Calculations on CaGeBr₄ (C2) with r2SCAN+rVV10 yield a V/N of 31.0 A^3/atom. With r2SCAN+U, we obtain for MnFe₃Cr₂(PO₄)₆ (P1) a V/N of 11.7 A^3/atom. With r2SCAN+rVV10, we obtain for C₁₁H₆ClO₃P (P1̄) a V/N of 11.0 A^3/atom. Experimentally, it has a volume of 11.48 Å³/atom (143 K, diffraction). Calculations on Ca₃Gd₂Sb₃O₁₄ (C2/m) with r2SCAN yield a V/N of 13.2 A^3/atom.